First-principles data

When MnFe3B2 (Fmm2) is calculated with DFT-LDA, the volume is 8 Å³ per atom.

We ran MS2 on zinc-blende aluminium phosphide (F-43m) and found that its volume is 21 Å³ per atom.

We ran SevenNet-l3i5 (machine-learned potential) on MgSnZn8O10 (P-4) and found that its volume is 13 Å³ per atom.

We ran DFT (PBEsol) on ScGaYAlN4 (Pm) and found that its volume is 13 Å³ per atom.

When GaAlN2 (P3m1) is calculated with DFT (PBE), the volume is 11 Å³ per atom.

We ran DFT (PBEsol) on AlGa3O6 (Cm) and found that its volume is 10 Å³ per atom.

When ZrMoO5 (Pm) is calculated with MACE-MPA-0 (machine-learned potential), the volume is 15 Å³ per atom.

We ran DFT (PBE) on MoRuAl4 (Cmmm) and found that its volume is 15 Å³ per atom.

We ran DFT (PBEsol) on cubic rubidium selenide and found that its volume is 42 Å³ per atom. As measured, it has a volume of 42.97 Å³/atom (diffraction).

When GaAlAs2 (Cm) is calculated with r2SCAN+D3(BJ), the volume is 23 Å³ per atom.

We ran DFT (PBE) on Zn2Al5 (C2/m) and found that its volume is 16 Å³ per atom.

When Co3Fe2Ni (Pmm2) is calculated with DFT (PBEsol), the volume is 11 Å³ per atom.

We ran BLYP on Be4Se3S (P-43m) and found that its volume is 17 Å³ per atom.

We ran RPBE on lithium zinc phosphide (F-43m) and found that its volume is 16 Å³ per atom. As measured, it has a volume of 16.08 Å³/atom (diffraction).

When BiSb3Se6 (Cm) is calculated with PBE+D3(BJ), the volume is 27 Å³ per atom.

When VMoN2 (P-3m1) is calculated with r2SCAN meta-GGA, the volume is 9 Å³ per atom.

When NiCu2Al3 (P-3m1) is calculated with PET-OMat-S (machine-learned potential), the volume is 13 Å³ per atom.

We ran DFT (PBE) on In4AlGa3N8 (Pm) and found that its volume is 14 Å³ per atom.

When MnP-type platinum silicide is calculated with DFT (PBEsol), the volume is 15 Å³ per atom. As measured, PtSi (Pnma) has a volume of 14.95 Å³/atom (diffraction).

We ran DFT (PBE) on TiV3O8 (P2/m) and found that its volume is 10 Å³ per atom.

When HfSnCl8 (P2) is calculated with PBE+D3(BJ), the volume is 27 Å³ per atom.

We ran DFT (PBE) on BaTiTe3 (P63/mmc) and found that its volume is 33 Å³ per atom.

When V6Bi3Sb (R3m) is calculated with r2SCAN meta-GGA, the volume is 19 Å³ per atom.

When BaSrHfZrO6 (Cm) is calculated with DFT (PBEsol), the volume is 14 Å³ per atom.